tetragonal V2MoAu (space group P4/mmm, #123) / r²SCAN / density of states within about 0.2 eV of the Fermi energy: 1.072 states/eV per atom / average electron speed at the Fermi level: 2.733 10⁵ m/s / intraband plasma frequency ω_p (isotropic average): 4.491 eV / ħω_p,ab: 4.468 eV / c-axis Drude plasma frequency: 4.537 eV / orientationally averaged ρλ figure of merit: 8.274 10⁻¹⁶ Ω m²
Hf3S4Se2 (space group P3m1) / MACE-MPA-0+D3(BJ) (machine-learned potential) / formation energy per atom: -1.59 eV/atom
HfAuLi2 (space group F-43m), on the lattice of HfAuZn2 / GGA-PBEsol / lowest zone-centre optic mode frequency (negative when imaginary): 125.9 cm-1
tetragonal CdAg2VS4 (space group I-4, #82) / r²SCAN / theoretical density: 4.621 g/cc / mean nearest-neighbour (NN) spacing: 2.345 angstrom / a-axis lattice constant: 5.765 angstrom / lattice parameter c: 10.97 angstrom / mean distance d_avg of the 4 nearest atoms from the V site: 2.227 angstrom
monoclinic TlK2InCl4 (space group P2/m, #10) / DFT-LDA / computed min. direct gap: 2.735 eV
K2NiF4-type dicalcium silicate, +0.8% uniaxial deformation along [110] / r²SCAN / average volume per atom: 10.6 Å^3/atom; vs experimental value: unstrained Ca2SiO4 (P21/c): volume = 12.24 Å³/atom (diffraction)
SbGa3Se4S2 (space group Cm) / GGA-PBEsol / average volume per atom: 25.1 Å^3/atom
LaRhBN (space group P4/nmm) / r²SCAN (remark: doubtful) / ρ_ph(300 K) in the ab plane: 17.43 μΩ-cm / electron-phonon coupling constant λ: 0.277